First-principles data

KSiBO4 (C2, #5) by HSE06 -> magnetic moment per atom 0.0 μB per atom
BiCuSCl2 (Cmcm, #63) by vdW-DF3-opt2 -> atomic volume 22 Å^3/atom [experiment: volume 21.81 Å³/atom (diffraction)]
Ba3Ti2O6 (I4/mmm, #139) by r2SCAN -> crystal density 5.80 g/cm3, formation energy ΔE_cp relative to the most competing phases 48 meV atom⁻¹, atomization energy per atom 6.05 eV per atom, N(E_F) 0.29 per eV per atom
K4Cu3Cl8 (I4/mmm, #139) by r2SCAN+rVV10 -> maximum local magnetic moment 0.38 μB, μ_0M 0.00 T, min(E_non-FM) − E_FM -6 meV per magnetic atom
Cs3Bi (Fm-3m, #225) by DD-RSH-CAM with spin-orbit coupling -> computed electronic band gap 0.8 eV [experiment: band gap 0.55 eV (β)]
Pb3Bi (P-6m2, #187) by r2SCAN -> atomic volume 31 Å^3/atom
La2Fe8Ni9 (R-3m, #166) by r2SCAN -> magnetic moment per atom 1.4 μB per atom
Mn2RhIr (I4/mmm, #139) by PBE -> maximum local magnetic moment 2.89 μB, μ_0M 0.00 T, magnitude of the spin polarization at the Fermi level 0.0 %, min(E_non-FM) − E_FM -314 meV per magnetic atom
IrGe (C2/m, #12) by r2SCAN -> bulk elastic modulus 201 GPa
UNi2P2 (I4/mmm) by r2SCAN -> shear elastic modulus 57.7 GPa, Young's modulus E 151 GPa
BaZn2 (Imma) by r2SCAN -> atomic volume 26 Å^3/atom
half-Heusler TiPtGe (F-43m, #216) by PBE -> computed electronic band gap 0.9 eV
Co3Ni (Pm-3m, #221) by r2SCAN -> atomic volume 11 Å^3/atom
Ti2Ru4SiB (P4/mmm) by r2SCAN -> shear elastic modulus 106 GPa, Young's modulus E 281 GPa
CuAlSi2N4 (I-4, #82) by HSE06 -> computed electronic band gap 3.5 eV
NaMgF3 (Cmcm, #63) by r2SCAN -> crystal density 3.18 g/cm3, formation energy ΔE_cp relative to the most competing phases 28 meV atom⁻¹, atomization energy per atom 4.57 eV per atom [experiment: NaMgF3 (neighborite, perovskite type, Pcmn, Pnma): density 3.058 g/cm³ (X-ray density)]
K7Si3C32F21 (P3, #143) by r2SCAN+rVV10 -> formation energy from the elements -1.5 eV per atom
CuAlCl4 (Pmn21) by r2SCAN+rVV10 -> formation energy from the elements -1.4 eV per atom
KAgH2 (I4/mcm, #140) by HSE06 -> computed direct gap E_g^dir 2.69 eV
CsRb2Au3As2 (R-3m, #166) by r2SCAN+rVV10 -> atomic volume 30 Å^3/atom
Sr2MnSbO6 (I4/m) by r2SCAN+U -> formation energy from the elements -2.5 eV per atom
PO2Br (P4_1, #76) by r2SCAN+rVV10 -> formation energy from the elements -1.6 eV per atom
KCa3SiCl3 (Pm-3m, #221) by HSEsol -> computed direct gap E_g^dir 0.88 eV, crystal density 2.35 g/cm3, formation energy ΔE_cp relative to the most competing phases 51 meV atom⁻¹
CsCuMoSe4 (I-4), element: Cs by PBEsol, harmonic -> 1D u_rms (Cs, 298 K, PBEsol) 0.174 Å